Compound  Space group  System  Method  Remark  Result  experiment
ordered Ga1.5Al0.5O3  Cm  neutral V_O (site 4 of 6), supercell size: 30 atoms  HSE06@PBE  -  calculated widest gap near the Fermi level 2.548 eV; calculated gap between filled and empty levels 2.548 eV  Ga1.5Al0.5O3 (alloy, monoclinic beta, C2/m): band gap 5.15 eV (film, XPS energy loss onset)
CuAu-ordered GaP0.5As0.5  -  neutral P_As, supercell size: 32 atoms  HSE06@PBE  -  calculated widest gap near the Fermi level 1.584 eV; calculated gap between filled and empty levels 1.584 eV  undoped GaP0.5As0.5 (alloy, F-43m): band gap 2.0 eV (300 K)
SnHfO4  P21/m  -  LDA  -  calculated widest gap near the Fermi level 2.883 eV; calculated gap between filled and empty levels 2.883 eV  -
ordered InSe0.75S0.25  P3m1  neutral In_S, supercell size: 32 atoms  LDA  -  calculated widest gap near the Fermi level 0.374 eV; calculated gap between filled and empty levels 0.000 eV  -
ZrSiC2  P63mc  Al_Si, on 1 of 8 sublattice sites  PBEsol  -  calculated widest gap near the Fermi level 0.811 eV; calculated gap between filled and empty levels 0.000 eV  -
MoS2  -  2D slab  r²SCAN  -  calculated widest gap near the Fermi level 1.695 eV; calculated gap between filled and empty levels 1.695 eV  -
AlScInN3  P3m1  -  r2SCAN+rVV10  -  calculated widest gap near the Fermi level 2.082 eV; calculated gap between filled and empty levels 2.082 eV  -
Cu2SrO2  Fddd  Cl_O, on 1 of 12 sublattice sites  MS2  -  calculated widest gap near the Fermi level 0.762 eV; calculated gap between filled and empty levels 0.022 eV  Cu2SrO2 (phase not stated): band gap 3.3 eV (approximate, p-type)
BiSbTe3  -  neutral V_Te (next to 1 Bi and 2 Sb) in a sheet, supercell size: 20 atoms  PBE+rVV10L  -  calculated widest gap near the Fermi level 0.404 eV; calculated gap between filled and empty levels 0.317 eV  -
SiC  I-4m2  at a (001) biaxial strain of +1%  PBE0@PBE  -  calculated widest gap near the Fermi level 2.713 eV; calculated gap between filled and empty levels 2.713 eV  unstrained SiC (3C): band gap 2.3 eV (indirect; same value listed for 0 K and room temperature)
GeSi5  P3m1  -  B3LYP  -  calculated widest gap near the Fermi level 1.859 eV; calculated gap between filled and empty levels 1.859 eV  -
perovskite CdCsF3  -  O_F, O doping level: 4.17%  HSEsol  doubtful  calculated widest gap near the Fermi level 2.877 eV  -